First-principles data

HSE12 run on MgTiAg4 (Cmmm, No. 65), ε_[100] = -0.75%, uniaxial finished: DOS within ~0.2 eV of EF = 0.274 states/eV per atom, E_strain = 0.538 meV atom⁻¹, uniaxial normal stress (compression negative) = -1.280 GPa
PBEsol+SOC run on LaSb (P4/mmm, No. 123) finished: DOS within ~0.2 eV of EF = 0.836 states/eV per atom
HSE06 run on La4PSe3 (I4/mmm), +2.25% biaxial strain in the (001) plane, other dimensions held finished: DOS within ~0.2 eV of EF = 0.406 states/eV per atom
LAK run on Zr2PtNi3In2 (P-4m2, No. 115) finished: DOS within ~0.2 eV of EF = 0.694 states/eV per atom
PBEsol run on Hf3Pd2Al3 (P-62m, No. 189), ε_[1-100] = -1%, uniaxial finished: DOS within ~0.2 eV of EF = 0.560 states/eV per atom, E_strain = 0.690 meV atom⁻¹, uniaxial normal stress (compression negative) = -0.946 GPa
PBEsol run on Mn3Ge (P63/mmc, No. 194) finished: DOS within ~0.2 eV of EF = 1.262 states/eV per atom, electron spin polarization in an energy window around EF = 51.67 %, maximum spin magnetic moment on a single atom = 1.470 μ_B; vs measured: ordered moment = 2.2 μB (hexagonal, breathing kagome, for Mn, 10 K, polarized neutron diffraction)
PBEsol run on Rh3Zn2In (P4/mmm, No. 123) finished: DOS within ~0.2 eV of EF = 0.405 states/eV per atom, VRH shear modulus G = 83.76 GPa, isotropic Young's modulus in the Voigt–Reuss–Hill (VRH) scheme = 219.3 GPa, single-crystal elastic constant C11 = 263.6 GPa, single-crystal elastic constant C12 = 152.4 GPa, single-crystal elastic constant C13 = 154.6 GPa
LDA run on Y2Pt6Al (C2/m, No. 12) finished: DOS within ~0.2 eV of EF = 0.437 states/eV per atom
WC run on MgPtGa (P63/mmc) finished: DOS within ~0.2 eV of EF = 0.307 states/eV per atom
SCAN+rVV10 run on Co2Pt2NiAl5 (Amm2, No. 38) finished: DOS within ~0.2 eV of EF = 0.380 states/eV per atom, electron spin polarization in an energy window around EF = -9.61 %, maximum spin magnetic moment on a single atom = 1.060 μ_B
PBEsol run on CoNiPd4 (Amm2) finished: DOS within ~0.2 eV of EF = 1.461 states/eV per atom, electron spin polarization in an energy window around EF = -77.07 %, maximum spin magnetic moment on a single atom = 2.067 μ_B
r2SCAN+rVV10 run on Ti7Ni (Im-3m, No. 229) finished: DOS within ~0.2 eV of EF = 1.895 states/eV per atom
vdW-DF2 run on ZrSnS2Te2 (P-3m1, No. 164) finished: DOS within ~0.2 eV of EF = 0.228 states/eV per atom
optB88-vdW run on Ag2Te3 (Fdd2, No. 43), shear strain of +3.6% between the [001] and [100] directions finished: DOS within ~0.2 eV of EF = 0.070 states/eV per atom
r2SCAN run on Pt5Ag3 (Amm2, No. 38), +1% (001) biaxial strain, out-of-plane dimension fixed finished: DOS within ~0.2 eV of EF = 0.774 states/eV per atom, E_strain = 4.360 meV atom⁻¹, average in-plane stress (tensile positive) = 4.238 GPa
PBEsol run on CdO (P42/mmc, No. 131) finished: DOS within ~0.2 eV of EF = 0.128 states/eV per atom
HSE06 run on ZrTiSe3Te (Cm, No. 8), -2% equibiaxial strain in (100) finished: DOS within ~0.2 eV of EF = 0.100 states/eV per atom
optB86b-vdW run on W3Si2 (P4/mbm) finished: DOS within ~0.2 eV of EF = 0.503 states/eV per atom
PBEsol run on hexagonal Co3N, FM spin arrangement finished: DOS within ~0.2 eV of EF = 1.203 states/eV per atom, electron spin polarization in an energy window around EF = -43.88 %, maximum spin magnetic moment on a single atom = 0.849 μ_B
PBEsol run on SrPb3 (Pm-3m, No. 221) (remark: doubtful) finished: DOS within ~0.2 eV of EF = 0.453 states/eV per atom, mean Fermi velocity ⟨vF⟩ = 4.619 10⁵ m/s
PBEsol run on Pt3Pd2Cu (P-3m1, No. 164), at 9 GPa finished: DOS within ~0.2 eV of EF = 1.449 states/eV per atom
TPSS run on Y2Mo2C3 (C2/m, No. 12) finished: DOS within ~0.2 eV of EF = 0.304 states/eV per atom
BLYP run on MgHf3N4 (Pm-3m, No. 221) finished: DOS within ~0.2 eV of EF = 0.162 states/eV per atom, VRH shear modulus G = 165.1 GPa, isotropic Young's modulus in the Voigt–Reuss–Hill (VRH) scheme = 400.6 GPa, single-crystal elastic constant C11 = 462.4 GPa, single-crystal elastic constant C12 = 117.8 GPa, single-crystal elastic constant C44 = 160.5 GPa
mBEEF run on In2Al2NAs3 (Pmm2, No. 25), +2% strain along [001], no Poisson relaxation finished: DOS within ~0.2 eV of EF = 0.022 states/eV per atom
LDA run on Pd3Cu7 (C2/m, No. 12), +2.4% strain along [001], no Poisson relaxation finished: DOS within ~0.2 eV of EF = 0.318 states/eV per atom
MS1 run on BaAu3Ni2 (P6/mmm, No. 191) (remark: doubtful: the cells may be in different spin or electronic states, so their differences needn't come from the stated change) finished: DOS within ~0.2 eV of EF = 0.550 states/eV per atom
PBEsol run on Sc4SbTe4 (C2/m, No. 12), ε_[001] = -2%, uniaxial finished: DOS within ~0.2 eV of EF = 0.300 states/eV per atom, E_strain = 2.084 meV atom⁻¹, uniaxial normal stress (compression negative) = -1.277 GPa
vdW-DF3-opt2 run on La2Cr2CSi2 (I4/mmm), at 4 GPa finished: DOS within ~0.2 eV of EF = 0.894 states/eV per atom
PBEsol run on alpha-Mg, +1% equibiaxial strain in (0001) (remark: doubtful) finished: DOS within ~0.2 eV of EF = 0.383 states/eV per atom
AM05 run on Y2PdMn3Al4 (P-4m2) finished: DOS within ~0.2 eV of EF = 0.872 states/eV per atom, electron spin polarization in an energy window around EF = -20.94 %, maximum spin magnetic moment on a single atom = 3.253 μ_B
PBEsol run on Pd2Pt2Ni3 (Cmmm, No. 65) finished: DOS within ~0.2 eV of EF = 1.576 states/eV per atom, electron spin polarization in an energy window around EF = -46.96 %, maximum spin magnetic moment on a single atom = 0.743 μ_B
r2SCAN run on PdF3 (R-3c, No. 167) finished: DOS within ~0.2 eV of EF = 0.582 states/eV per atom